Formula & Space group & System & Method & Remark & Heat of formation [eV per atom] & experiment \\
\hline
TaTi3Si4 & Pmmm & - & PET-MAD-S 1.6 (machine-learned potential) & - & -0.45 & - \\
Heusler ZrCu2Al & Fm-3m & - & DFT-PBE & doubtful: it includes the strain energy of another functional's geometry & -0.35 & - \\
Ti2PbBaO6 & I4mm, No. 107 & - & DFT (LDA) & - & -3.13 & - \\
MnGeCl6 & R3, No. 146 & 2D form, layer number N = 1 & DFT-PBEsol & doubtful: it includes the strain energy of another functional's geometry & -0.93 & - \\
GeBi2Te4 & R3m, No. 160 & 2D form, layer number N = 1 & DFT (LDA) & - & -0.12 & - \\
rhombohedral GaF3 & - & - & MS2 & doubtful: it includes the strain energy of another functional's geometry & -2.50 & formation enthalpy = -1175 kJ/mol \\
Li4Fe4PAs3 & Amm2 & - & MS2 & doubtful: it includes the strain energy of another functional's geometry & -0.40 & - \\
CrTiS4 & P2/m, No. 10 & 2D form, layer number N = 1 & DFT-r2SCAN & doubtful: it includes the strain energy of another functional's geometry & -1.09 & - \\
Cd6S5Se & Cm, No. 8 & - & SCAN & doubtful: it includes the strain energy of another functional's geometry & -0.76 & - \\
LaSb2 & Cmce & - & DFT-PBE & - & -0.87 & formation enthalpy = -276 kJ/mol, or -0.954 eV/atom (300 K, direct-reaction isoperibol calorimetry) \\
TiPtSi2 & Pmn21 & - & DFT-PBEsol & doubtful: it includes the strain energy of another functional's geometry & -0.66 & - \\
ScY & P-6m2, No. 187 & - & PET-OMAD-S (machine-learned potential) & - & 0.04 & - \\
K2TeO3 & P-3 & - & DFT-PBEsol & - & -1.56 & - \\
GaIn4As2Sb3 & Cm, No. 8 & - & DFT-PBEsol & - & -0.11 & - \\
Cd4Te3S & P-43m, No. 215 & - & SevenNet-l3i5 (machine-learned potential) & - & -0.49 & - \\
Al5GaAs5P & Pm, No. 6 & - & DFT-PBE & - & -0.48 & - \\
Cu2Co3 & P-3m1, No. 164 & - & MACE-MPA-0 (machine-learned potential) & - & 0.02 & - \\
In2SeS & R3m & - & DFT (LDA) & doubtful: it includes the strain energy of another functional's geometry & -0.53 & - \\
GaInPSb & P3m1, No. 156 & - & DFT (LDA) & doubtful: it includes the strain energy of another functional's geometry & -0.17 & - \\
scheelite-type HfGeO4 & - & - & MACE-MPA-0+D3(BJ) (machine-learned potential) & - & -2.87 & - \\
NiAs-type SnPt & - & - & DFT-PBEsol & - & -0.60 & formation enthalpy = -0.6071 eV/atom (298 K, direct calorimetry) \\
In8Ag3Ni & P422, No. 89 & - & DFT-PBE & - & -0.04 & - \\
ZnMg5O6 & Cmmm, No. 65 & - & PBE+D3(BJ) & doubtful: it includes the strain energy of another functional's geometry & -2.45 & - \\
IrRh2Co9 & P-62m & - & RPBE & doubtful: it includes the strain energy of another functional's geometry & 0.05 & - \\